We ran r2SCAN+SOC on Br6GeTlY (P312) and found that its volume is 36.1 Å³ per atom.
We ran SevenNet-l3i5 (machine-learned potential) on C2InNb4Te (P-6m2) and found that its volume is 16.5 Å³ per atom.
We ran MACE-MPA-0 (machine-learned potential) on C5Ti4 (I4/m) and found that its volume is 11.1 Å³ per atom.
When La2P2PdPt (P-6m2) (+2% (0001) biaxial strain) is calculated with PET-OMat-S (machine-learned potential), the volume is 21.7 Å³ per atom.
When famatinite Cu3S4Sb (I-42m) is calculated with r²SCAN, the volume is 19.4 Å³ per atom. In the lab, it shows a volume of 19.55 Å³/atom (diffraction).
When Ba2BrInO3 (P4/nmm) is calculated with PBEsol+D3(BJ), the volume is 19.3 Å³ per atom.
We ran PET-MAD-S 1.6 (machine-learned potential) on Ca2HgF6 (Immm) and found that its volume is 13.8 Å³ per atom.
When AlCu2Ti (Fm-3m) is calculated with EAM (force field), the volume is 14.5 Å³ per atom. As measured, AlCu2Ti (Fm-3m) has a volume of 13.66 Å³/atom (diffraction).
We ran r²SCAN on ordered Cd0.875Hg0.125Se (P3m1) and found that its volume is 29.0 Å³ per atom.
We ran r2SCAN+rVV10 on Ag2Al2Mg (C2/m) (at 1.5 GPa) and found that its volume is 16.9 Å³ per atom.
When NiPtBr6 (R-3) is calculated with HSE (remark: not the ground state), the volume is 25.2 Å³ per atom.
When Cd3Se3TeZn (Cm) (at 3 GPa) is calculated with PET-OMAD-S (machine-learned potential), the volume is 26.6 Å³ per atom.
When AuBa2P2Pd (P-6m2) is calculated with r²SCAN, the volume is 25.1 Å³ per atom.
When Br6F3LaLuY (Cm) is calculated with rev-vdW-DF2, the volume is 29.3 Å³ per atom.
When CuMo (Pmma) is calculated with HSE12s, the volume is 13.7 Å³ per atom.
When BaAg2Pb2 (I4/mmm) is calculated with rev-vdW-DF2, the volume is 30.4 Å³ per atom.
When Cd2SSe (P-4m2) is calculated with PET-OMAD-S (machine-learned potential), the volume is 26.4 Å³ per atom.
When V5MoNi2 (P-4m2) is calculated with GGA-PBEsol, the volume is 12.6 Å³ per atom.
We ran GFN1-xTB (tight binding) on zincblende Sn0.5Si0.5 and found that its volume is 27.4 Å³ per atom.
When NbVIr2O8 (Immm) is calculated with HSE (remark: doubtful), the volume is 10.7 Å³ per atom.
We ran SevenNet-l3i5 (machine-learned potential) on AlInLa6Zn4 (I4/mmm) and found that its volume is 27.5 Å³ per atom.
When HfSiZr (P6_3/mmc) is calculated with r²SCAN, the volume is 18.5 Å³ per atom.
We ran r2SCAN+SOC on Al8Sr3Y (P3m1) and found that its volume is 22.6 Å³ per atom.
When ZnWO4 (I41/a) is calculated with r2SCAN-L, the volume is 11.2 Å³ per atom. Measurements on ZnWO4 (P2/c) find a volume of 11.03 Å³/atom (diffraction).